Calculated properties

CsCl-type ScZn by r2SCAN → mean atomic volume 18.5 Å³ per atom [expt.: volume = 18.80 Å³/atom (diffraction)]
tetragonal Ga1 Ti1 Zr1 (No. 129) by r2SCAN → mean atomic volume 18.7 Å³ per atom
cubic Ca2 Li1 Zn1 (No. 225) by r2SCAN → mean atomic volume 26.9 Å³ per atom
orthorhombic Li1 Lu1 O2 (No. 29) by r2SCAN → mean atomic volume 11.1 Å³ per atom